Simulation summary

When the (10-11) surface of akimotoite (MgSiO3) (R-3) (11.7 Å film) is calculated with PBE+D3(BJ), the E_vac − E_VBM is 5.50 eV.

We ran GGA-PBE on a neutral hafnium-on-zirconium antisite (Hf_Zr) (next to 5 Hf, 1 Sn and 6 Zr) in Hf3Zr4Sn (Pmm2) (32-atom cell) and found that its mean outward displacement of first-shell atoms from the defect site is -0.011 Å and its largest displacement of a host atom is 0.022 Å.

We ran MACE-MPA-0 (machine-learned potential) on a neutral copper vacancy (V_Cu) (site 4 of 4) in InCu7O4 (P2/m) (24-atom cell, from the pure elements) and found that its E_form is -0.14 eV.

We ran HSE06@PBE on Mg2SiO4 (P-3m1) and found that its calculated max. energy gap near E_F is 6.599 eV and its calculated ε(lowest unoccupied) − ε(highest occupied) is 6.599 eV. In experiments on Mg2SiO4 (forsterite, Pnma), the band gap is 8.4 eV (single crystal).

We ran B3LYP on a neutral V interstitial in LuAgV4O12 (P-1) (36-atom cell) and found that its calculated ε(lowest unoccupied) − ε(highest occupied) is 1.468 eV, its total spin moment m_s of the cell is 5 Bohr magnetons and its maximum local spin moment is 0.852 Bohr magnetons.

We ran GGA-PBEsol on vanadium replacing chromium in rutile CrO2 (1 in 8) and found that its a-axis length is 4.417 Å, its cell parameter along the c axis is 2.877 Å, its average distance from the impurity site to the 6 nearest atoms is 1.876 Å and its atomic volume change ΔΩ/Ω_0 is 0.598 %.

When the ordered K0.8Na0.2Cl(010) surface (Immm) (6.2 Å film) is calculated with GGA-PBEsol, the E_vac − E_VBM is 6.22 eV.

We ran rev-vdW-DF2 on a sheet of CuSnO2 (P4mm) (1 layer) (remark: doubtful) and found that its cleaving energy is 0.26 J/m2.

We ran rev-vdW-DF2 on a neutral tellurium-on-indium antisite (Te_In) (site 1 of 3) in ordered In0.5Ga0.5Te (Pm) (24-atom cell) (remark: doubtful) and found that its electronic DOS in a window of about ±0.4 eV centered on the Fermi energy is 0.417 states/eV per atom.

We ran GGA-PBEsol on the (100) surface of AuTlSe2 (I-4m2) (9.2 Å film) and found that its electronic DOS in a window of about ±0.2 eV centered on the Fermi energy is 0.347 states/eV per atom.

When the (010) surface of CoPtNiAl3 (Amm2) (8.2 Å film) is calculated with GGA-PBEsol, the ⟨d_NN⟩ is 2.460 Å, the separation of the film's two opposite outermost atomic planes is 6.387 Å and the shortest nearest-neighbor distance is 2.398 Å.

We ran GGA-PBEsol on BaCl2 (P-62m) and found that its cell volume per atom is 28.3 A^3/atom. Experiment gives BaCl2 (Fm-3m) a volume of 32.95 Å³/atom (diffraction).

We ran WC on the (110) surface of 3C-SiC (F-43m) (4.6 Å film, hydrogen-capped) and found that its E_vac − E_VBM is 5.22 eV.

We ran r²SCAN on a neutral fluorine vacancy (V_F) in LiF (32-atom cell, Li-rich) and found that its E_form is 1.15 eV.

When a neutral germanium interstitial (Ge_i) in ordered Si0.5Ge0.5 (Iba2) (32-atom cell) is calculated with GFN1-xTB (tight binding), the electronic DOS in a window of about ±0.4 eV centered on the Fermi energy is 0.246 states/eV per atom.

When the ordered W0.5Mo0.5(001) surface (Pmmm) (15.6 Å film) is calculated with EAM (force field), the surface energy σ is 2.41 J/m2.

We ran r²SCAN on copper replacing ruthenium (Cu_Ru) (next to 6 Pt and 6 Ru) in Ru2Pt (R32) (1 in 16) and found that its electronic DOS in a window of about ±0.4 eV centered on the Fermi energy is 1.080 states/eV per atom.

We ran GGA-PBEsol on CoAuIn2Al2 (R-3m) and found that its calculated band gap is 0.00 eV.

We ran GGA-PBE on a neutral sulfur-on-selenium antisite (S_Se) in WZrS3Se (P3m1) (24-atom cell, from the pure elements) (remark: doubtful: it includes the strain energy of another functional's geometry) and found that its E_form is -0.37 eV.

We ran GGA-PBE on Rb3Bi (P63/mmc) and found that its electronic DOS in a window of about ±0.4 eV centered on the Fermi energy is 0.143 states/eV per atom.

We ran PBE+D3(BJ) on iodine replacing selenium (I_Se) (site 2 of 2) in ordered HfS0.5SeTe0.5 (P3m1) (12.5% I) (remark: doubtful) and found that its electronic DOS in a window of about ±0.4 eV centered on the Fermi energy is 0.236 states/eV per atom.

When the (110) surface of ScAlN2 (P4/mmm) (19.3 Å film) is calculated with DFT-LDA (remark: doubtful: it includes the strain energy of another functional's geometry), the surface energy σ is 1.30 J/m2.

We ran GGA-PBEsol on the HfS2(110) surface (I-42d) (5.8 Å film) (remark: doubtful: it includes the strain energy of another functional's geometry) and found that its surface energy σ is 0.00 J/m2.

We ran GGA-PBEsol on a neutral sulfur vacancy (V_S) (site 2 of 2) in Pb3S2Se (P-3m1) (36-atom cell, from the pure elements) and found that its E_form is 2.06 eV.